Simulation summary

Formula & Symmetry & Case & Method & Result & measured \\
\hline
LiI & P63mc & S substituting for I, 1 in 18 & GGA-PBEsol & net spin moment of the cell 1 μB; largest spin moment on one atom 0.346 μB & - \\
RuIr & Pmmn, #59 & (001)-oriented surface, 14.2 Å slab & rev-vdW-DF2 & work function 5.05 eV & - \\
wurtzite ZnO & - & (10-10)-oriented surface, 14.0 Å slab & GGA-PBEsol & surface energy 1.00 J/m² & - \\
LaYV2O8 & I-4m2 & (100) surface, 10.9 Å film & PET-MAD-S 1.6 (machine-learned potential) & surface energy 0.55 J/m² & - \\
Si2GeSn & P-4m2, #115 & lead-for-tin substitution (Pb_Sn), 25% Pb doping, +2.4% biaxial strain in the (001) plane & HSE06 & calculated widest gap near the Fermi level 0.567 eV; calculated gap between filled and empty levels 0.567 eV & - \\
ZrTiO4 & Pmn21, #31 & (100)-oriented surface, 7.8 Å slab & r²SCAN & calculated band gap 4.31 eV & bulk ZrTiO4 (alloy, Pbcn): band gap = 3.65 eV (diffuse reflectance at room temperature) \\
rock-salt CaTe & Fm-3m & (001) surface, 9.4 Å film & GGA-PBEsol & electron affinity 2.98 eV & CaTe (Fm-3m): electron affinity = 3.53 eV (temperature dependence of conductivity and thermionic emission) \\
Ti4Nb3Al9 & P4/mmm & V substituting for Ti (site 2 of 3), 1 in 8 & PET-OMat-S (machine-learned potential) & substitution energy 0.50 eV & - \\
Nb2GaC MAX phase & P63/mmc, #194 & - & WC & density of states within about 0.4 eV of the Fermi level 0.415 states/eV per atom & - \\
La4Sb3 & I-43d & In substituting for Sb, 1 in 12 & LDA & density of states within about 0.4 eV of the Fermi level 0.842 states/eV per atom & - \\
Ge2SiC & P3m1, #156 & (11-20)-oriented surface, 5.3 Å slab & r²SCAN & work function 5.21 eV & - \\
Ga4TeSe3 & P3m1, #156 & - & MACE-MPA-0+D3(BJ) (machine-learned potential) & elastic constant C44 12.94 GPa & - \\